Calculations on GaScN2 (Cm, no. 8) with MACE-MPA-0+D3(BJ) (machine-learned potential) yield a volume of 13 Å³ per atom.
Calculations on Pd2Au3Ag (C2/m) (+1% biaxial strain in the (001) plane) with r2SCAN meta-GGA yield a volume of 17 Å³ per atom.
With MACE-MPA-0 (machine-learned potential), we obtain for 24R-SiC (+3% equibiaxial strain in (0001)) a volume of 11 Å³ per atom. When unstrained SiC (24-layer polytype, R3m) is measured, the volume is 10.37 Å³/atom (diffraction).
With PET-OMat-S (machine-learned potential), we obtain for β-Y2Si2O7 (C2/m, no. 12) a volume of 13 Å³ per atom. Experiment gives it a volume of 12.91 Å³/atom (100 K, diffraction).
With WC, we obtain for MgZn2Se3 (Imm2, no. 44) ([001] axis strained uniaxially by +4.5%) a volume of 25 Å³ per atom.
With EAM (force field), we obtain for Ag (Fm-3m) (at 4.5 GPa) a volume of 16 Å³ per atom. Experiment gives Ag (Fm-3m) at ambient pressure a volume of 17.06 Å³/atom (diffraction).
Calculations on D022 TaNi3 (pressure: 6 GPa) with DFT (PBE) yield a volume of 12 Å³ per atom. Measurements on TaNi3 (I4/mmm) at ambient pressure find a volume of 12.26 Å³/atom (diffraction).
With SevenNet-0 (machine-learned potential), we obtain for MnFeTi4O8 (F-43m) (+1% biaxial strain in the (001) plane) a volume of 11 Å³ per atom.
With r2SCAN meta-GGA, we obtain for MgLi2P (Pnma, no. 62) a volume of 17 Å³ per atom.
With PET-OMat-S (machine-learned potential), we obtain for B2 TiPt (Pm-3m) a volume of 16 Å³ per atom. In the lab, it shows a volume of 16.26 Å³/atom (diffraction).
With DFT-LDA, we obtain for MnPBr (Pca21, no. 29) (collinear AFM, moments changing sign from one (001) plane to the next) a volume of 16 Å³ per atom.
Calculations on TiNiGe2 (Pmn21, no. 31) (-0.75% equibiaxial strain in (001)) with r2SCAN meta-GGA yield a volume of 15 Å³ per atom.
Calculations on Ta2MoZn (Fm-3m) with DFT (PBEsol) yield a volume of 16 Å³ per atom.
Calculations on SiO2 (C2/c, no. 15) ([001] axis strained uniaxially by -3%) with non-SCC DFTB (tight binding) yield a volume of 13 Å³ per atom. Experimentally, unstrained SiO2 (C2/c) has a volume of 17.22 Å³/atom (diffraction).
Calculations on La3Ti3Al2C2 (P4mm, no. 99) with PET-OMat-S (machine-learned potential) yield a volume of 21 Å³ per atom.
Calculations on MgCdTe2 (R3m) (-2% biaxial strain in the (0001) plane) with DFT (PBEsol) yield a volume of 33 Å³ per atom.
Calculations on TiIrBr6 (C2, no. 5) with PBE+D3(BJ) yield a volume of 26 Å³ per atom.
With DFT (PBEsol), we obtain for Al2BN3 (P63mc) (at 12 GPa) a volume of 9 Å³ per atom.
Calculations on Na4RuPtSb4 (C2/m, no. 12) with MACE-MPA-0 (machine-learned potential) yield a volume of 26 Å³ per atom.
Calculations on Al2CO (P-6m2, no. 187) (pressure: 3 GPa) with SevenNet-0+D3(BJ) (machine-learned potential) yield a volume of 10 Å³ per atom.
With DFT (PBE), we obtain for ZrSiO4 (P63mc, no. 186) a volume of 24 Å³ per atom. In the lab, ZrSiO4 (I41/amd) shows a volume of 10.86 Å³/atom (diffraction).
Calculations on SnPbSTe (Pmn21) with rev-vdW-DF2 yield a volume of 29 Å³ per atom.
Calculations on Pb2SnZrO6 (Fm-3m, no. 225) with DFT (PBE) yield a volume of 14 Å³ per atom.
Calculations on cubic MgTi2O4 with r2SCAN meta-GGA yield a volume of 11 Å³ per atom.
With PET-OMat-S (machine-learned potential), we obtain for Ta2Ti3Si (P63/mmc) (remark: doubtful: it relaxed to a cell whose proportions differ from the given one's by over 8%) a volume of 17 Å³ per atom.
Calculations on Ag3Sb (Pmmn, no. 59) with MACE-MPA-0 (machine-learned potential) yield a volume of 20 Å³ per atom. Measurements on it find a volume of 19.03 Å³/atom (diffraction).
With rSCAN, we obtain for HfTe2 (Pa-3) a volume of 30 Å³ per atom.
With PET-MAD-S 1.6 (machine-learned potential), we obtain for Cd2Zn6S7Se (Cm, no. 8) (-0.75% equibiaxial strain in (010)) a volume of 21 Å³ per atom.
With rev-vdW-DF2, we obtain for 1T-TaSe2 (P-3m1, no. 164) (-0.75% equibiaxial strain in (0001)) a volume of 22 Å³ per atom. When unstrained TaSe2 (P63/mmc) is measured, the volume is 21.75 Å³/atom (diffraction).
With DFT (PBE), we obtain for LaYAl2O6 (Imm2, no. 44) (+0.5% equibiaxial strain in (001)) a volume of 11 Å³ per atom.
With PBE+U, we obtain for Pb3NiTa2O9 (Cm) a volume of 14 Å³ per atom.
Calculations on Zn2SeTe (P3m1, no. 156) (+3% equibiaxial strain in (0001)) with PET-OMat-S+D3(BJ) (machine-learned potential) yield a volume of 27 Å³ per atom.